Calculated properties

Crystal, Space group, System, experimental value, Theory, Remark, Result
hexagonal boron monophosphide, P6_3/mmc, "sheet, 5-layer stack", -, rev-vdW-DF2, -, cleavage energy 0.43 J/m2
Zn9Te8Cl, R3m, far pair, -, PBE, doubtful: it includes the strain energy of another functional's geometry, interaction energy of the pair (negative for attraction) 0.210 eV
monoclinic NbAsP, C2/m, "(100) facet, 16.1-Å-thick slab", -, PBEsol, -, work function 4.73 eV
cubic ordered CaTe0.75Se0.25, Pm-3m, "S replacing Se, 1/4 substitution", -, PBEsol, -, substitution energy 0.02 eV
tetragonal Fe2RhCo, P4/mmm, -, -, PBEsol, -, lattice constant a 2.885 Å; lattice constant c 5.816 Å; density 9.381 g/cm³; mean distance to the nearest neighbour 2.477 Å; shortest distance between two atoms 2.447 Å
o-silicon monophosphide, -, "sheet, 1L", -, rev-vdW-DF2, -, formation energy -0.08 eV/atom
orthorhombic ordered Ga0.5Al0.25In0.25As0.75Sb0.25, Pmm2, -, -, PBEsol, -, density 5.128 g/cm³; mean distance to the nearest neighbour 2.508 Å; lattice constant a 4.142 Å; lattice constant b 8.348 Å; lattice constant c 5.878 Å; mean distance from Al to its 4 nearest neighbours 2.481 Å
hexagonal ZrSeTe, P-6m2, -, -, PBE+D3(BJ), -, density of states within about 0.4 eV of the Fermi level 0.523 states/eV per atom
HfSi, P63/mmc, "(11-20) surface, 13.1 Å film", -, PBE, -, surface energy 1.66 J/m2
orthorhombic HfZrTiN3, Imm2, "(010) facet, 6.7-Å-thick slab", -, r²SCAN, -, density of states within about 0.2 eV of the Fermi level 0.368 states/eV per atom
rhombohedral BiSbSe2Te, R3m, -, "BiSbSe2Te (alloy, R-3m): band gap = 0.16 eV (300 K, onset of infrared transmittance)", SCAN, -, calculated smallest direct gap 0.402 eV
tetragonal KMgAs, P4/nmm, "(100) facet, 11.4-Å-thick slab", -, PBE, -, electron affinity 2.81 eV
monoclinic ordered InTe0.5Se0.5, Cm, -, -, r2SCAN+D3(BJ), -, calculated band gap 0.70 eV
1T-hafnium(IV) selenide, P-3m1, "Sb replacing Se, 1/18 substitution", -, r2SCAN0, doubtful, net spin moment of the cell 1 μB
orthorhombic La3Pb7, Cmmm, "(100) facet, 9.5-Å-thick slab", -, PBEsol, -, surface energy 0.76 J/m2
lead sulphide, -, "(110) film, approximately 8 Å thick, with Ge on the outermost Pb sites", -, rev-vdW-DF2, -, mean distance to the nearest neighbour 2.642 Å; height between the outermost atoms 5.875 Å; distance from a replaced site to the nearest atom of the rest of the film 2.554 Å
Sr4Hf4Pb4BiAs, P1, -, -, MS2, doubtful: it includes the strain energy of another functional's geometry, energy of mixing from Sr2Hf2Pb2Bi and Sr2Hf2Pb2As in the Cc structure -9.074 meV/atom
tetragonal ordered Si2.5Ge0.5C, P-42m, -, -, PET-OMAD-S (machine-learned potential), -, volume 14.8 Å³/atom
AlCu2InO4, P-3m1, "(11-20) surface, 6.2 Å film", -, r²SCAN, -, ionization energy 4.65 eV
tetragonal AgCuIn4, I422, "(100) facet, 10.1-Å-thick slab", -, revPBE, -, density of states within about 0.2 eV of the Fermi level 0.481 states/eV per atom
rhombohedral ThPb, R-3m, "(11-20) facet, 3.5-Å-thick slab", -, PBEsol, -, calculated band gap 0.00 eV
hexagonal WMo2N3, P-6m2, -, -, PET-MAD-S 1.6 (machine-learned potential), -, formation energy -0.37 eV/atom
monoclinic ordered LiGa0.5Al0.5O2, C2/m, -, -, r2SCAN+rVV10, -, calculated band gap 5.61 eV
hexagonal Ti2Ga, P6_3/mmc, "(11-20) facet, 9.0-Å-thick slab", -, PBE, doubtful: it includes the strain energy of another functional's geometry, surface energy 1.78 J/m2